DFT results

According to r²SCAN+rVV10 shifted to the HSE06 gap, Ca₂CdSbP (Cmc2₁) has a refractive index in the long-wavelength limit of 3.10, a high-frequency dielectric constant ε∞ of 9.62, a 589 nm refractive index of 3.73, a double refraction at long wavelengths of 0.154, a birefringence at 589 nm of 0.364 and a direct absorption edge (α = 1 μm⁻¹) of 1.74 eV.
According to r²SCAN shifted to the HSE06 gap, Na₄Cr₃VSe₈ (R-3m) has a refractive index in the long-wavelength limit of 2.84, a high-frequency dielectric constant ε∞ of 8.06, a 589 nm refractive index of 3.02, a double refraction at long wavelengths of 0.511, a birefringence at 589 nm of 0.434 and a direct absorption edge (α = 1 μm⁻¹) of 1.19 eV.
At the r²SCAN shifted to the HSE06 gap with spin–orbit coupling level, Tl₅I₄Cl (I4) shows a refractive index in the long-wavelength limit of 2.43, a high-frequency dielectric constant ε∞ of 5.88, a 589 nm refractive index of 2.70, a double refraction at long wavelengths of 0.002, a birefringence at 589 nm of 0.005 and a direct absorption edge (α = 1 μm⁻¹) of 2.37 eV.
When LaTaO4 (monoclinic P21/c) is measured, the electronic permittivity is 4.63 (ceramic, 300 K, infrared reflectivity fit). According to r²SCAN shifted to the HSE06 gap, lanthanum orthotantalate (LaTaO₄) (P2/c) has a refractive index in the long-wavelength limit of 2.04, a high-frequency dielectric constant ε∞ of 4.14, a 589 nm refractive index of 2.07, a double refraction at long wavelengths of 0.122, a birefringence at 589 nm of 0.134 and an Abbe number (νd) of 41.